DFT results

[SG4] Ga₃AlP₄ (space group R3m, rhombohedral): volume = 20.1 Å³ per atom
[PBEsol] MgLa₂Al₇ (space group P4̄m2, tetragonal): phonon-limited resistivity at 300 K = 33.4 μΩ cm
[OFR2] alpha-tantalum hemicarbide: calculated band gap = 0.00 eV; vs experiment: band gap = 0 eV (a metal, no gap)
[r2SCAN+D3(BJ)] Hf₂SSe₂Te (space group P3m1, trigonal), uniaxial [112̄0] strain of +0.75%: mean transverse strain = -0.138 %
[PBEsol] chalcopyrite copper aluminum ditelluride (remark: without LO-TO splitting): highest zone-center phonon = 316 cm⁻¹
[PBEsol] Sc₂GaCu₃O₆ (space group C2/m, monoclinic) (remark: doubtful: it relaxed to a cell whose proportions differ from the given one's by over 8%): static dielectric constant = 13.1
[HSE06] BaAgAuGa₂ (space group Imm2, orthorhombic): density of states within about 0.2 eV of the Fermi level = 0.309 states/eV per atom
[PET-OMat-S (machine-learned potential)] IrAgCuAl (space group F-43m): volume = 14.3 Å³ per atom
[v2-sregTM] CsCaSbCl6 (space group P312): calculated band gap = 3.69 eV
[HSE06] LaYS₂ (space group R3m, rhombohedral): calculated band gap = 0.00 eV
[PET-OMat-S (machine-learned potential)] Pt₄AgTiCu₄ (space group Pmmm, orthorhombic), P = 10 GPa (remark: without LO-TO splitting): highest zone-center phonon = 274 cm⁻¹
[HISS] Bi12SnO20 (space group I23): calculated band gap = 4.20 eV; vs experiment: band gap = 2.86 eV (powder, 295 K, diffuse reflectance)